PdCu4 (space group #87), uniaxially strained by +0.75% along [001] by HSE12s => computed band-gap energy 0.00 eV
ZrTiSi2O8 (space group Immm), on the lattice of ZrTiGe2O8 by r²SCAN => computed band-gap energy 1.67 eV
Mg2Cd2STe3 (space group Cm), -3.6% biaxial strain in the (001) plane by DD-r2SCANH => computed band-gap energy 2.47 eV
RbCrF6 (space group #148), ε_biax = -1.2% in the (0001) plane by GW (G0W0@r2SCAN) => computed band-gap energy 3.23 eV
LaTiTaO6 (space group #163), ε_biax = -0.5% in the (0001) plane by optB88-vdW => computed band-gap energy 3.59 eV
L21 MnCo2Sn, uniaxial [110] strain of +3%, laterally clamped by r²SCAN => computed band-gap energy 0.00 eV
KNaI2Cl4 (space group P-1) by GGA-PBEsol => computed band-gap energy 1.90 eV
Ru2Al3 (space group #139) by HISS => computed band-gap energy 0.00 eV
MoAl2 (space group #65) by r2SCAN-L => computed band-gap energy 0.00 eV [experimental value: MoAl2 (phase not stated): band gap 0 eV (metallic, no gap)]
MgCd2SeSTe (space group Cm) by HSE => computed band-gap energy 2.00 eV
GaPOS3 (space group P1) by LDA => computed band-gap energy 2.69 eV
ordered GaP0.2As0.8 (space group #82) by HSE => computed band-gap energy 1.64 eV [experimental value: GaP0.2As0.8 (alloy, F-43m): band gap 1.62 eV (300 K)]
Cs3RbAu2P2 (space group #6), (001) plane strained biaxially by +3%, remaining dimensions unchanged by r2SCAN0 => computed band-gap energy 2.26 eV
Ga3Al2BAs6 (space group P3m1) by HSE => computed band-gap energy 0.69 eV
Cs2CaZn2Se3S (space group #8), at the lattice parameters of Cs2SrZn2Se3S by HSE => computed band-gap energy 2.84 eV
RbLi2BiBr3Cl3 (space group #1), ε_biax = +1% in the (100) plane by GW (G0W0@r2SCAN) => computed band-gap energy 5.74 eV
Al3NPAs (space group #44), uniaxially strained by -0.5% along [010] by WC => computed band-gap energy 0.37 eV
SrH2PbO2BrCl (space group #8), uniaxially strained by +3% along [100] by GGA-PBEsol => computed band-gap energy 3.18 eV
PdSnSeS2 (space group #12) by HSE => computed band-gap energy 1.81 eV
germanane (germanium monohydride) (space group #164) by r2SCAN+rVV10 => computed band-gap energy 1.27 eV
Pb2SnSTe2 (space group #156), ε_biax = -0.8% in the (0001) plane by HSE => computed band-gap energy 0.61 eV
K2AgPO4 (space group #121) by v2-sregTM => computed band-gap energy 1.60 eV
Ag3Bi (space group Pmmn) by r²SCAN => computed band-gap energy 0.00 eV
ScGaAl2N4 (space group #156), uniaxially strained by -0.5% along [0001] by LDA => computed band-gap energy 2.96 eV